* tetragonal Ag2SrSiS4 [I-42m]: DFT-HSE06 calculated lowest direct bandgap 2.40 eV
* monoclinic LuOF [P21/c]: DFT-HSE06 calculated lowest direct bandgap 6.55 eV
* tetragonal Cu3HoBa2O6 [P4/mmm]: DFT-HSE06 (remark: 4f levels left out) calculated lowest direct bandgap 3.02 eV
* Rb2LiAs7 [R3]: HSEsol calculated lowest direct bandgap 2.21 eV, mass density 3.68 g/cm^3, energy above the convex hull of competing phases 28 meV atom⁻¹
* monoclinic Mn4KAsSe3 [Pm]: DFT-HSE06 calculated lowest direct bandgap 1.60 eV, mass density 3.63 g/cm^3
* tetragonal HfBaN2 [P4/nmm]: DFT-HSE06 calculated lowest direct bandgap 2.31 eV; vs lab value: smallest direct gap = 2.18 eV (298 K, diffuse reflectance)
* triclinic Mn4MgCuGe2O12 [P1]: DFT-r2SCAN calculated lowest direct bandgap 0.17 eV
* orthorhombic MnCoRbS3 [C2221]: DFT-r2SCAN calculated lowest direct bandgap 0.80 eV
* monoclinic ArFeF4 [P21/c]: DFT-HSE06 calculated lowest direct bandgap 2.71 eV
* spinel In2MgS4: DFT-PBE calculated lowest direct bandgap 1.75 eV
* trigonal CrLiS2 [P-3m1]: DFT-PBEsol calculated lowest direct bandgap 1.22 eV
* tetragonal Na5K2O2I3 [I4/mmm]: DFT-HSE06 calculated lowest direct bandgap 3.35 eV
* monoclinic BeCu2SiSe4 [Pc]: DFT-HSE06 calculated lowest direct bandgap 2.45 eV
* orthorhombic ZrMgF6 [Imma]: DFT-HSE06 calculated lowest direct bandgap 7.10 eV
* KLiZnTe2 [I-4m2]: DFT-HSE06 calculated lowest direct bandgap 2.48 eV
* SrHg(SeO3)2 [P21/c]: DFT-HSE06 calculated lowest direct bandgap 4.71 eV